r2SCAN+rVV10 gives Cs2K2ZnP2 in R-3m (biaxially strained by -0.75% in the (11-20) plane) a computed E_gap of 1.24 eV.
DFT (PBEsol) predicts that Ti3MoC2N2 in P4mm has a computed E_gap of 0.00 eV.
r2SCAN meta-GGA predicts that ordered Rb0.5K0.5CaSb in P4mm has a computed E_gap of 1.93 eV.
r2SCAN+D3(BJ) gives InSbS3 in Cmc21 (+1.2% [010] uniaxial strain) a computed E_gap of 0.85 eV.
GW (G0W0 from PBEsol) predicts that Y2PbSnO6 in R-3 has a computed E_gap of 4.35 eV.
rMS-RPBEl predicts that Ta4ZrVN6 in P-6 (on the lattice of Ta4NbVN6) has a computed E_gap of 0.00 eV.
HSE06 hybrid DFT gives sodium yttrium sulfide in R3m a computed E_gap of 3.31 eV. When NaYS2 (R-3m) is measured, the band gap is 4.01 eV (doped, band edge in photoluminescence excitation).
CAM-B3LYP predicts that AgGa3As2Se2 in P-4m2 (+2.4% biaxial strain in the (110) plane) has a computed E_gap of 3.04 eV.
DFT-LDA predicts that lead(II) selenide in R-3m (remark: doubtful: it relaxed to a cell whose proportions differ from the given one's by over 8%) has a computed E_gap of 0.28 eV. When PbSe (phase not stated) is measured, the band gap is 0.27 eV (300 K, direct, at L point).
DFT-LDA predicts that TaMoSiC3 in P3m1 has a computed E_gap of 0.00 eV.
r2SCAN+SOC gives ω-tantalum metal a computed E_gap of 0.00 eV. Experiment gives Ta (Im-3m) a band gap of 0 eV (a metal, no gap).
HSE06 hybrid DFT predicts that ordered Mg0.5Cd0.5SiSb2 in I-4 has a computed E_gap of 1.24 eV.